Computed values

Task: estimate the DFT-PBE result for La7Pd3 (P63mc).
Answer: lattice constant a 10.40 Å, lattice constant c 6.600 Å, density 6.932 g/cm³ and mean distance to the nearest neighbour 2.995 Å

Q: What does DFT-PBEsol give for rhombohedral Sb (R-3m) (-1.5% biaxial strain in the (0001) plane)?
A: The lattice constant a is 4.262 Å, the lattice constant c is 11.25 Å, the density is 6.858 g/cm³, the mean distance to the nearest neighbour is 2.917 Å, the shortest distance from Sb to its first shell of neighbours is 2.917 Å and the longest distance from Sb to its first shell of neighbours is 3.289 Å.
Experimentally, unstrained Sb (A7, R-3m) has a density of 6.62 g/cm³. Experimentally, unstrained Sb (R-3m) has a = 4.308, c = 11.274 Å.

Task: estimate the DFT-PBEsol result for Na2NiCl4 (I41/amd) (spins ferromagnetic).
Answer: lattice constant a 7.771 Å, lattice constant c 10.46 Å, density 2.592 g/cm³ and mean distance to the nearest neighbour 2.386 Å

Task: estimate the DFT-PBE result for Ta4NbC5 (I4/mmm).
Answer: lattice constant a 3.168 Å, lattice constant c 22.39 Å, density 12.96 g/cm³, mean distance to the nearest neighbour 2.232 Å, shortest distance from Nb to its first shell of neighbours 2.240 Å and longest distance from Nb to its first shell of neighbours 2.248 Å